At the sX-LDA level, Cs<sub>2</sub>HgSe<sub>2</sub> (I4/mmm, No. 139) shows a computed smallest direct gap of 2.168 eV. Experiment gives Cs2HgSe2 (Pbam) an optical gap of 3.0 eV (at an unstated temperature, by diffuse reflectance, on a powder). At the HSE level, Pb<sub>3</sub>CdSn<sub>2</sub>Se<sub>6</sub> (Amm2, No. 38) (remark: doubtful) shows a computed smallest direct gap of 1.200 eV.